Calculated properties

PBEsol gives Sc₇Ru₂Te₂ (Imm2) a bulk modulus of 85 GPa.

r2SCAN gives NbCoRu₂ (Amm2) a bulk modulus of 240 GPa.

r2SCAN predicts that Pd₅CuP (P4/mmm) has a bulk modulus of 177 GPa.

r2SCAN gives Ti3ZnO (Cmcm) a bulk modulus of 159 GPa.

r2SCAN predicts that Ni2MnSi (Fm-3m) has a bulk modulus of 194 GPa.

r2SCAN gives Be₄WO₇ (F4̄3m) a bulk modulus of 214 GPa.

r2SCAN predicts that Ba₂SnIrO₆ (Fm3̄m) has a bulk modulus of 173 GPa.

r2SCAN gives Ti4BN2 (Cmcm) a bulk modulus of 219 GPa.

r2SCAN predicts that CaSc₄Au₅ (P4/mmm) has a bulk modulus of 99 GPa.

r2SCAN gives Sc3SbTe3 (I4132) a bulk modulus of 46 GPa.

PBEsol gives Zr₂CS MAX phase a bulk modulus of 182 GPa. Experiment gives it a bulk modulus of 186 GPa (powder, 295 K, synchrotron XRD in a diamond anvil cell to 46 GPa).

r2SCAN+rVV10 gives Cu₂SiTe₂Se (Cmc2₁) a bulk modulus of 65 GPa.

r2SCAN gives BaZnOTe (P3m1) a bulk modulus of 47 GPa.

r2SCAN predicts that TiTa4Nb4 (I4/mmm) has a bulk modulus of 176 GPa.

r2SCAN+rVV10 gives Al₂BiAs (I4̄2d) a bulk modulus of 60 GPa.

r2SCAN gives La3CoZn (C2/m) a bulk modulus of 39 GPa.

r2SCAN gives Gd2MgPtO6 (P21/c) a bulk modulus of 177 GPa.

r2SCAN gives Cd₂In₂O₅ (R3m) a bulk modulus of 137 GPa.

r2SCAN gives CuAl2-type Mn₂B a bulk modulus of 218 GPa.

r2SCAN+rVV10 predicts that Ga₄TeSe₃ (Cm) has a bulk modulus of 30 GPa.

r2SCAN+rVV10 predicts that IrGa₂ (Cmcm) has a bulk modulus of 186 GPa.

r2SCAN predicts that Mn₃Co₄Ga (P4/mmm) has a bulk modulus of 200 GPa.

r2SCAN+rVV10 gives V₂O₅ (C2/m) a bulk modulus of 78 GPa. In experiments on V2O5 (Pmmn), the bulk modulus is 50 GPa.

r2SCAN predicts that Cu₂TeBr (I4̄2d) has a bulk modulus of 49 GPa.

r2SCAN predicts that Ti₂AlN MAX phase has a bulk modulus of 168 GPa. Experiment gives Ti2AlN (P63/mmc) a bulk modulus of 169 GPa (MAX phase).

r2SCAN+rVV10 gives In₂Te₃ (Cc) a bulk modulus of 25 GPa.

r2SCAN gives La₂W₂O₉ (P2₁/c) a bulk modulus of 119 GPa.

r2SCAN gives BaNi₅Ge₃ (Cmcm) a bulk modulus of 122 GPa.

r2SCAN gives Ca₃Lu₄O₉ (R3) a bulk modulus of 134 GPa.

r2SCAN predicts that NaGaTe₂ (I4̄2d) has a bulk modulus of 24 GPa.

r2SCAN predicts that Ba2In2Bi3 (C2/m) has a bulk modulus of 29 GPa.

r2SCAN gives HfNbP (P6̄2m) a bulk modulus of 185 GPa.